Simulation summary

Q: What does PBEsol give for monoclinic Mn₂Fe (space group C2/c, #15) (remark: without LO-TO splitting)?
A: The maximum zone-center phonon frequency (no LO-TO splitting) is 321 cm⁻¹.

Q: What does r²SCAN give for tetragonal FeMn₄ (space group I4/m, #87) (remark: not the ground state; doubtful; without LO-TO splitting)?
A: The maximum zone-center phonon frequency (no LO-TO splitting) is 263 cm⁻¹.

Q: What does GFN1-xTB (tight binding) give for tetragonal Ti₄ZrN₄ (space group I4/m, #87) (-3% (001) biaxial strain) (remark: without LO-TO splitting)?
A: The maximum zone-center phonon frequency (no LO-TO splitting) is 575 cm⁻¹.

Q: What does LDA give for monoclinic HgCd₂STe₂ (space group C2, #5) (remark: without LO-TO splitting)?
A: The maximum zone-center phonon frequency (no LO-TO splitting) is 261 cm⁻¹.

Q: What does r²SCAN+D3(BJ) give for Re4S3Se5 (space group P3m1) (remark: doubtful: a missing or small moment may come from starting with too little spin, or none; without LO-TO splitting)?
A: The maximum zone-center phonon frequency (no LO-TO splitting) is 369 cm⁻¹.

In experiments on unstrained Ge (4-layer polytype, P63/mmc), the highest zone-centre phonon is 299 cm⁻¹ (powder, Raman).
Task: estimate the r²SCAN result for hexagonal-diamond Ge (space group P63/mmc) (+2.4% biaxial strain in the (11-20) plane, other dimensions held) (remark: without LO-TO splitting).
Answer: maximum zone-center phonon frequency (no LO-TO splitting) 284 cm⁻¹

Q: What does HSE06 give for orthorhombic Pd₂LiCd₅ (space group Cmmm, #65) (remark: doubtful: it relaxed to a cell whose proportions differ from the given one's by over 8%; without LO-TO splitting)?
A: The maximum zone-center phonon frequency (no LO-TO splitting) is 335 cm⁻¹.

Task: estimate the PBEsol result for Ru2CuAl (space group P4/mmm) (remark: without LO-TO splitting).
Answer: maximum zone-center phonon frequency (no LO-TO splitting) 351 cm⁻¹

Q: What does HSE06 give for epsilon-Ti₂N (space group P4₂/mnm, #136) (-1% (110) biaxial strain) (remark: without LO-TO splitting)?
A: The maximum zone-center phonon frequency (no LO-TO splitting) is 685 cm⁻¹.

Task: estimate the HSE06 result for orthorhombic TiTa₃Si₂ (space group Fmm2, #42) (remark: without LO-TO splitting).
Answer: maximum zone-center phonon frequency (no LO-TO splitting) 442 cm⁻¹

Task: estimate the r²SCAN result for tetragonal Zr₃Sc₃Ru₂Au₄ (space group I4/mmm, #139) (remark: without LO-TO splitting).
Answer: maximum zone-center phonon frequency (no LO-TO splitting) 259 cm⁻¹

Q: What does PBEsol+SOC give for tetragonal BaAl₂S₄ (space group I422, #97) (remark: without LO-TO splitting)?
A: The maximum zone-center phonon frequency (no LO-TO splitting) is 505 cm⁻¹.

Task: estimate the HSE06 result for orthorhombic Ni₂C (space group Pnnm, #58) (remark: without LO-TO splitting).
Answer: maximum zone-center phonon frequency (no LO-TO splitting) 670 cm⁻¹

Q: What does PBEsol give for trigonal SrLaPd₂P₂ (space group P3̄m1, #164) (remark: without LO-TO splitting)?
A: The maximum zone-center phonon frequency (no LO-TO splitting) is 300 cm⁻¹.

In the lab, unstrained TiO2 (rutile, P42/mnm) shows a highest zone-centre phonon of 826.6 cm⁻¹ (B2g mode, Raman scattering).
Q: What does r²SCAN give for baddeleyite-type TiO₂ (space group P2₁/c, #14) (+4.5% shear, axes [100] and [010]) (remark: without LO-TO splitting)?
A: The maximum zone-center phonon frequency (no LO-TO splitting) is 804 cm⁻¹.

Task: estimate the PET-OMat-S (machine-learned potential) result for α-NbPd₃ (-1% (110) biaxial strain) (remark: without LO-TO splitting).
Answer: maximum zone-center phonon frequency (no LO-TO splitting) 208 cm⁻¹

Q: What does PBEsol give for monoclinic NbTaC (space group P2₁/m, #11) (remark: without LO-TO splitting)?
A: The maximum zone-center phonon frequency (no LO-TO splitting) is 672 cm⁻¹.

Q: What does HSE06 give for trigonal NiPtSb₂ (space group P3̄m1, #164) (remark: without LO-TO splitting)?
A: The maximum zone-center phonon frequency (no LO-TO splitting) is 231 cm⁻¹.

Task: estimate the CHGNet 0.3.0+D3(BJ) (machine-learned potential) result for hexagonal F (space group P6₃/m, #176) (under an applied pressure of 2 GPa) (remark: doubtful: it relaxed to a cell whose proportions differ from the given one's by over 8%; without LO-TO splitting).
Answer: maximum zone-center phonon frequency (no LO-TO splitting) 1055 cm⁻¹

Q: What does BEEF-vdW give for monoclinic SeO₂ (space group C2/c, #15) (remark: without LO-TO splitting)?
A: The maximum zone-center phonon frequency (no LO-TO splitting) is 702 cm⁻¹.

Task: estimate the HSE03 result for rhombohedral RbCs₄AuP₂ (space group R3̄m, #166) (remark: without LO-TO splitting).
Answer: maximum zone-center phonon frequency (no LO-TO splitting) 289 cm⁻¹

Q: What does PBEsol give for tetragonal NbW₃ (space group P4/mmm, #123) (remark: without LO-TO splitting)?
A: The maximum zone-center phonon frequency (no LO-TO splitting) is 258 cm⁻¹.

Q: What does r²SCAN+D3(BJ) give for rhombohedral BaB₂GeO₆ (space group R3̄, #148) (under uniaxial strain of +1.5% in the [0001] direction, other dimensions fixed) (remark: without LO-TO splitting)?
A: The maximum zone-center phonon frequency (no LO-TO splitting) is 1238 cm⁻¹.

Q: What does HSE06 give for CuInSnTe4 (space group I-4) (remark: without LO-TO splitting)?
A: The maximum zone-center phonon frequency (no LO-TO splitting) is 188 cm⁻¹.